Simulation summary

formula & symmetry & case & method & remark & result & experiment \\
\hline
BN & P-6m2 & - & rev-vdW-DF2 & - & E_f 1.17 eV/atom & BN (phase not stated): formation enthalpy = -254 kJ/mol, or -1.3161 eV/atom (298 K) \\
Nb & No. 229 & - & GGA-PBEsol & - & bulk modulus B 183 GPa & bulk modulus = 170 GPa (bcc) \\
PdWSi & No. 8 & - & PET-OMAD-S (machine-learned potential) & - & E_f -0.19 eV/atom & - \\
Fe2AlB2 & Cmmm & -1% biaxial strain in the (100) plane & GGA-PBE & - & cell parameter a 2.933 Å; b lattice parameter 10.91 Å; lattice parameter c 2.824 Å; density 5.890 g/cm3; ⟨dNN⟩ 2.006 Å; minimum first-shell coordination distance d_min of Al 2.252 Å & Fe2AlB2 (orthorhombic Fe2AlB2 type, Cmmm): a = 2.926, b = 11.025, c = 2.871 Å (300 K, X-ray powder diffraction, on the paper's own axes) \\
spinel Cr2CdS4 & - & +2.25% biaxial strain in the (001) plane & PET-OMat-S (machine-learned potential) & - & atomic volume 19.9 Å³/atom & unstrained Cr2CdS4 (Fd-3m): volume = 19.05 Å³/atom (diffraction) \\
Al6PAs3Sb2 & No. 156 & - & PET-OMat-S (machine-learned potential) & - & atomic volume 25.2 Å³/atom & - \\
NbHfN2 & No. 187 & - & GGA-PBE & - & N(E) within ~0.2 eV of EF 0.348 states/eV per atom; avg. Fermi velocity vF 4.562 10⁵ m/s & - \\
ordered NiGe0.5Si0.5 & No. 4 & -2.4% biaxial strain in the (001) plane, other dimensions held & GGA-PBEsol & - & N(E) within ~0.2 eV of EF 0.344 states/eV per atom; E(ε) − E(0) 17.38 meV/atom; direction-averaged in-plane stress σip (positive for tension) -10.25 GPa & - \\
Zn3SSe2 & No. 119 & -3% uniaxial strain along [001] & PBE0@PBE & - & calculated minimum direct band gap 3.301 eV & - \\
AlGa2Sb2As & No. 156 & - & GGA-PBE & - & bulk modulus B 50 GPa & - \\
Pb2SiO4 & No. 139 & - & LDA & - & E_f -1.87 eV/atom & Pb2SiO4 (phase not stated): formation enthalpy = -2.04 eV/atom (298 K) \\
1T-HfSe2 & - & - & r2SCAN+rVV10 & without LO-TO splitting & highest optical phonon frequency at Γ 222 1/cm & - \\